- Pd3Cu [Pm-3m]: r2SCAN+D3(BJ)-ATM DOS near E_F (about ±0.2 eV) 0.936 states/eV per atom, orientationally averaged unscreened plasma frequency 6.938 eV, direction-averaged ρλ 6.117 10⁻¹⁶ Ω m²
- Ti2NiAu [#99]: DFT (PBEsol) (remark: without LO-TO splitting) ω_max(Γ) 301 cm-1
- HfZrPtSe6 [#156]: rev-vdW-DF2 volume per atom 24.3 Å3/atom
- SrLa2HfO6 [R3]: mBEEF calculated direct band gap 4.983 eV
- ordered CaHf0.5Zr0.5N2 [#10]: HSE06 hybrid DFT mean separation ⟨d⟩ between calcium and its 6 closest neighbors 2.485 angstrom
- BaZnGe3 [#107]: DFT (PBEsol) volume per atom 21.8 Å3/atom
- Ag2GeS3 [#44]: PET-MAD-S 1.6 (machine-learned potential) volume per atom 22.3 Å3/atom; vs observed: Ag2GeS3 (Cmc21): volume = 22.06 Å³/atom (diffraction)
- Zr3W2 [#139]: r2SCAN meta-GGA min. optical phonon freq. at Γ (imag. as negative) 63.71 cm-1
- MgRuIn [#47]: PET-OMat-S (machine-learned potential) arithmetic mean of the Voigt and Reuss shear moduli 40.15 GPa, E_VRH 103.3 GPa, Poisson's ratio (Voigt–Reuss–Hill average) 0.287, longitudinal wave speed c_L in a polycrystal 4.603 km/s, shear sound speed (polycrystalline) 2.516 km/s, Debye temperature from elastic constants 303.0 K
- lutetium tantalate [#88], on the lattice of LuVO4: r2SCAN+D3(BJ) mean clamped-ion dielectric constant 4.447, n_avg (long-wavelength limit, mean over directions) 2.109, birefringence n_∥ − n_⊥ relative to the optic axis -0.022; vs observed: unstrained LuTaO4 (M'-type fergusonite, P2/a, P2/c): electronic permittivity = 4.18 (ceramic, 300 K, infrared reflectivity fit)
- Ta2Ru3C2N3 [P3m1]: DFT (PBEsol) calculated energy band gap 0.00 eV
- LaCuAl [#44]: PET-OMat-S (machine-learned potential) bulk modulus B_0 46 GPa
- Ca2SbAu [#139]: HSE06 hybrid DFT calculated energy band gap 0.35 eV
- Fe2PbO4 spinel: SevenNet-0 (machine-learned potential) (remark: not the ground state) min. optical phonon freq. at Γ (imag. as negative) 78.40 cm-1
- CsLiPdF6 [#149]: SevenNet-0 (machine-learned potential) arithmetic mean of the Voigt and Reuss shear moduli 9.78 GPa, E_VRH 25.81 GPa, C11 38.72 GPa, C12 19.75 GPa, C13 15.56 GPa, C33 36.54 GPa
- K2AcLuSe4 [#10]: DFT-LDA calculated energy band gap 1.96 eV
- Ag2HgCl2Br2 [#5]: DD-PBE0 calculated direct band gap 3.301 eV
- Ba2Sr2Zn [#123]: PET-OMat-S (machine-learned potential) arithmetic mean of the Voigt and Reuss shear moduli 6.14 GPa, E_VRH 15.88 GPa, C11 20.61 GPa, C12 9.22 GPa, C13 7.73 GPa, C33 24.85 GPa
- Be2Au [Fd-3m]: N12 DOS near E_F (about ±0.2 eV) 0.131 states/eV per atom
- barium zinc tungstate [#225], +3.6% biaxial strain in the (110) plane: DD-RSH-CAM calculated energy band gap 5.46 eV
- BiSeO [#139]: r2SCAN meta-GGA (remark: without LO-TO splitting) ω_max(Γ) 399 cm-1
- Cd3Se2Te [#25]: r2SCAN meta-GGA min. optical phonon freq. at Γ (imag. as negative) 27.14 cm-1, mean phonon thermal conductivity κ_ph at a temperature of 300 K 4.016 W/(m K), average lattice thermal conductivity of the isotopically pure crystal at room temperature 4.054 W/(m K)
- Hf4Al [#87]: HISS calculated energy band gap 0.00 eV
- Pb3ZnSeTe3 [#38]: GFN1-xTB (tight binding) (remark: doubtful: it relaxed to a cell whose proportions differ from the given one's by over 8%) volume per atom 28.7 Å3/atom